## CuZn4O5 [Immm]
r²SCAN results
formation energy: -1.35 eV/atom

## ordered Ba0.5Ca0.5MoO4 [I-4]
SevenNet-l3i5 (machine-learned potential) results
volume: 15.6 Å³/atom

## FeIr2Ge [Fm-3m]
AM05 results
remark: doubtful: it includes the strain energy of another functional's geometry
formation energy: 0.01 eV/atom

## Gd2C [R-3m], under uniaxial strain of -2% in the [0001] direction
r²SCAN results
magnetic moment: 5.19 μB/atom
experiment: unstrained Gd2C (anti-CdCl2-type layered rhombohedral, R-3m): saturation moment per atom = 5.2 μB (single crystal, 2 K, vibrating sample magnetometry)

## Al6Cu2CoIr [P3m1], [0001]–[1-100] shear strain: +4.5%
MACE-MPA-0 (machine-learned potential) results
energy relative to the unstrained cell: 6.799 meV/atom
shear stress: 3.236 GPa

## GaAl2Zn3Pt6 [Cmmm]
HSE12 results
computed band gap: 0.00 eV

## ZrNa2SeO6 [R-3], biaxially strained by +1% in the (0001) plane
HSE06 results
strain normal to the (0001) plane: -0.682 %

## Al2MgSiO6 [P-3m1]
B3PW91 results
onset of strong absorption (10 per μm): 7.887 eV
reflectance at 589 nm: 6.108 %
refractive index at 589 nm: 1.657
extinction coefficient at 589 nm: 0.000
refractive index at 193 nm: 1.816
extinction coefficient at 193 nm: 0.057